We ran DFT-PBEsol on Ti4AlC2S (P-6m2) and found that its calculated energy band gap is 0.00 eV. When Sc₂TaCo (Imm2, orthorhombic) (under biaxial strain of +1% in the (010) plane) is calculated with DFT-PBEsol, the mean density of states in a window of roughly ±0.2 eV centred on E_F is 0.927 states/eV per atom, the average band velocity magnitude at E_F is 2.565 10⁵ m/s, the E_strained − E_unstrained is 2.461 meV/atom and the mean in-plane stress (negative in compression) is 2.212 GPa. When NaLi₂LuP₂ (P3̄m1, trigonal) is calculated with DFT-PBEsol, the atomic volume is 16.8 Å3/atom. When YSn₃ (I4/mmm, tetragonal) is calculated with HISS, the mean density of states in a window of roughly ±0.4 eV centred on E_F is 0.369 states/eV per atom. When NbSn₂S₆ (C2/m, monoclinic) (under uniaxial strain of -3% in the [001] direction) is calculated with rev-vdW-DF2, the mean density of states in a window of roughly ±0.2 eV centred on E_F is 0.249 states/eV per atom, the E_strained − E_unstrained is 2.500 meV/atom and the uniaxial tensile stress (negative in compression) is -1.091 GPa. When ordered Hg₀.₆Zn₀.₄Te (R3̄m, rhombohedral) is calculated with DFT-r2SCAN (remark: doubtful: it includes the strain energy of another functional's geometry), the ΔE_f is -0.10 eV/atom. When Ca₂OF₂ (P3̄m1, trigonal) is calculated with DFT (LDA), the Hill shear modulus is 48.97 GPa, the VRH Young's modulus is 127.4 GPa, the C11 is 176.2 GPa, the C12 is 90.92 GPa and the C13 is 75.63 GPa. We ran DFT-r2SCAN on Lu₄PdPtAl₂ (Pmm2, orthorhombic) and found that its mass density is 10.03 g/cm³, its ⟨d_NN⟩ is 2.824 angstrom, its cell length a is 3.710 angstrom, its length of lattice vector b is 4.368 angstrom, its unit-cell edge length c is 10.79 angstrom and its mean Lu-site bond distance (CN = 7) is 2.994 angstrom. When Ag₂ZnAlTe₄ (C2, monoclinic) is calculated with DFT-HSE06, the calculated energy band gap is 0.00 eV. We ran rigid-ion Morse (force field) on Ba₂SnGeO₆ (P4/mmm, tetragonal) (under biaxial strain of -1.2% in the (001) plane) and found that its atomic volume is 12.9 Å3/atom. When InBi₂Te₄ (R3̄m, rhombohedral) (R3̄m-ordered, unlike-pair fraction 20%) is calculated with rev-vdW-DF2, the atomic volume is 33.6 Å3/atom. We ran TASK on GeSiC (I4₁md, tetragonal) and found that its mean density of states in a window of roughly ±0.2 eV centred on E_F is 0.071 states/eV per atom. When TiCr2 (Fd-3m) (at 16 GPa) is calculated with r²SCAN-L, the atomic volume is 12.3 Å3/atom. Experiment gives TiCr2 (P63/mmc) at ambient pressure a volume of 14.05 Å³/atom (diffraction). We ran DFT-PBEsol on LiLa₂O₃H (Immm, orthorhombic) (sheared by +4.5% between the [100] and [010] axes) and found that its calculated minimum direct band gap is 2.649 eV. When Pd₈Mn (I4/mmm, tetragonal) is calculated with WC, the net magnetic moment μ is 0.55 μ_B/atom. When Bi2GaS4Cl (C2/m) (at 1.5 GPa) is calculated with DFT-r2SCAN, the atomic volume is 22.3 Å3/atom. We ran revTPSS on LiBeP (P6₃/mmc, hexagonal) and found that its CBM effective mass is 0.29 m0. We ran DFT-PBEsol on Zr₂TaC₂ (C2/c, monoclinic) and found that its Debye temperature Θ_D from the average sound velocity is 516.9 K. We ran DFT-r2SCAN on Ir₃Co₁₃ (Cmm2, orthorhombic) and found that its mean density of states in a window of roughly ±0.4 eV centred on E_F is 0.869 states/eV per atom, its spin polarisation near the Fermi level is -41.98 % and its largest on-site spin moment is 1.980 μB. We ran BEEF-vdW on Ir2Pd2CoNi3Si4 (Amm2) (remark: doubtful: it includes the strain energy of another functional's geometry) and found that its energy relative to the Fmm2 ordering is 3.964 meV/atom. When wurtzite boron phosphide is calculated with DFT (LDA), the CBM effective mass is 0.34 m0. Experiment gives BP (zincblende, F-43m) an electron mass of 0.67 m_e (300 K). We ran DFT-PBEsol on NiWSb2 (P63/mmc) and found that its bulk modulus B is 145 GPa. When GeAt₂ (P6₃mc, hexagonal) is calculated with MS2, the calculated energy band gap is 1.26 eV. When MnCu₄Hg₅ (P4/mmm, tetragonal) (under biaxial strain of -1.2% in the (001) plane) is calculated with OFR2, the calculated energy band gap is 0.00 eV.